DFT results

formula & symmetry & expt. & theory & remark & result \\
\hline
Pd2Ga & Pnma & - & r2SCAN & - & net spin moment 0.00 μ_B/atom \\
cubic NiPtBe2 & Fm-3m & - & r2SCAN & - & r2SCAN electron-phonon resistivity at room temperature in the lowest-resistivity direction 5.94 micro-ohm cm; ratio of the largest to the smallest principal resistivity calculated with r2SCAN 1; phonon contribution to the resistivity at 77 K (Ziman formula, r2SCAN meta-GGA) 0.68 micro-ohm cm; phonon-limited temperature coefficient of resistivity α (300 K) 0.42 % per K; electron transport lifetime τtr at room temperature (Drude model, r2SCAN) 18.7 fs; ħω_p (r²SCAN) 6.63 eV \\
NiAs-type TiAs & P63/mmc & - & r2SCAN & - & formation energy per atom -1.05 eV per atom \\
tetragonal SrMnSn & P4/nmm & - & r2SCAN+rVV10 & - & net spin moment 0.00 μ_B/atom \\
tetragonal CaRh2P2 & I4/mmm & - & r2SCAN & - & ħω_p (minimum over directions) 2.41 eV; maximum plasma frequency over all directions 3.88 eV; square root of the Fermi-surface average of v_F² 2.87 10⁵ m/s; resistivity–mean free path product 20.6 10⁻¹⁶ Ω m²; resistivity–mean free path product along the most favorable axis 13.0 10⁻¹⁶ Ω m²; resistivity times electron mean free path along the axis where the product is largest 29.0 10⁻¹⁶ Ω m² \\
hexagonal LiPdH & P-6m2 & - & linear response in r2SCAN & - & r2SCAN electron-phonon coupling strength 0.44 \\
rhombohedral NaBa2NH2 & R-3m & - & G0W0 with spin-orbit coupling & - & calculated band gap 2.75 eV \\
C15 YRh2 & - & - & PBEsol & - & net spin moment 0.00 μ_B/atom \\
Li2Zn2GeTe5 & C2 & - & r2SCAN & - & formation energy per atom -0.59 eV per atom \\
tetragonal TlSn2Cl5 & I4/mcm & - & HSE06 & - & calculated band gap 3.75 eV \\
hexagonal BiCl3 & P6322 & - & r2SCAN+D4, averaged at 300 K & - & average hole effective mass 1.36 mₑ \\
TaRuSb & F-43m & - & PBEsol & - & mean frequency-normalised phonon broadening at room temperature from Boltzmann transport with the PBEsol functional 0.5 %; lattice thermal conductivity along the least conductive direction at room temperature (BTE, PBEsol) 21.96 W/m-K; ratio of highest to lowest directional lattice thermal conductivity at room temperature from the Boltzmann transport equation with PBEsol 1.00; lattice thermal conductivity along the most conductive direction at room temperature from the Boltzmann transport equation with PBEsol 21.96 W/m-K; phonon mean free path at 50% cumulative lattice thermal conductivity at room temperature (BTE, PBEsol) 63.4 nm; directionally averaged isotopically pure lattice thermal conductivity κ_lat at room temperature from the Boltzmann transport equation with the PBEsol functional 22.24 W/m-K \\
orthorhombic LaGaSb2 & C2221 & - & r2SCAN & - & formation energy per atom -0.82 eV per atom \\
LiH2SeI & Pmma & - & r2SCAN+rVV10 & - & net spin moment 0.00 μ_B/atom \\
rhombohedral LuThS2 & R-3m & - & isotropic Eliashberg theory in PBEsol & - & isotropic Migdal–Eliashberg critical temperature 0.0 K \\
SrY2O4 & Pnma & - & HSE06 & without LO-TO splitting & highest phonon wavenumber at q = 0 (without LO–TO splitting) 622 cm⁻¹ \\
SiHBr & C2/m & - & r2SCAN+D4 & - & cell volume per atom 22.1 Å3/atom \\
chalcopyrite ZnSnAs2 & I-42d & band gap = 0.7 eV (polycrystal, thermal gap from Arrhenius slope of high-temperature conductivity) & HSE06 & - & calculated band gap 0.70 eV \\
cubic Rb2NaBiBr6 & Fm-3m & - & HSE06 & - & calculated band gap 3.88 eV \\
tetragonal Tl2In & I4/mmm & - & r2SCAN & - & calculated density 10.04 g/cc; energy above the lowest-energy combination of other phases 18 meV/atom; cohesion energy 2.18 eV per atom; density of states at the Fermi energy 0.41 per eV per atom \\
In(NO3)2F & P-1 & - & r2SCAN+rVV10 & - & net spin moment 0.00 μ_B/atom \\
GeP2 & Pa-3 & - & r2SCAN & - & calculated density 4.21 g/cc; energy above the lowest-energy combination of other phases 94 meV/atom; cohesion energy 3.47 eV per atom; density of states at the Fermi energy 0.21 per eV per atom \\
tetragonal Na7TlSe2 & I4/mmm & - & r2SCAN+rVV10, from the optical spectrum & - & plasma frequency of the conduction electrons 2.78 eV \\
trigonal Ta2SeS3 & P-3m1 & - & r2SCAN & - & solar absorptance of a flat surface 55 %; luminous transmittance in daylight (200 nm film) 0.0 % \\